Calculated properties

PBE gives AlGaP2 (space group P-4m2) (remark: without LO-TO splitting) a maximum zone-center phonon frequency (no LO-TO splitting) of 423 cm⁻¹.

GFN1-xTB (tight binding) predicts that ordered Ge₀.₃₇₅Si₀.₆₂₅ (space group Cmm2) (at 4 GPa) (remark: without LO-TO splitting) has a maximum zone-center phonon frequency (no LO-TO splitting) of 472 cm⁻¹.

LDA gives CoGe (space group Pm-3m) (remark: without LO-TO splitting) a maximum zone-center phonon frequency (no LO-TO splitting) of 180 cm⁻¹.

PBEsol gives WC-type MoP (remark: without LO-TO splitting) a maximum zone-center phonon frequency (no LO-TO splitting) of 411 cm⁻¹. As measured, MoP (P-6m2) has a highest zone-centre phonon of 409 cm⁻¹ (single crystal, Raman at room temperature).

RPBE gives a nanosheet of MoS₂ (+1% uniaxial strain along a shortest lattice vector) (remark: without LO-TO splitting) a maximum zone-center phonon frequency (no LO-TO splitting) of 451 cm⁻¹.

PBEsol predicts that ordered Hf₀.₅Zr₀.₅O₂ (space group P-4m2) (-1.6% uniaxial strain along [110]) (remark: without LO-TO splitting) has a maximum zone-center phonon frequency (no LO-TO splitting) of 670 cm⁻¹.

MACE-MPA-0 (machine-learned potential) gives InGaSeTe (space group Fmmm) (remark: without LO-TO splitting) a maximum zone-center phonon frequency (no LO-TO splitting) of 239 cm⁻¹.

PBEsol gives Si-II (+1.5% uniaxial strain along [110]) (remark: without LO-TO splitting) a maximum zone-center phonon frequency (no LO-TO splitting) of 330 cm⁻¹. In the lab, unstrained Si (diamond, Fd-3m) shows a highest zone-centre phonon of 519.5 cm⁻¹ (Raman).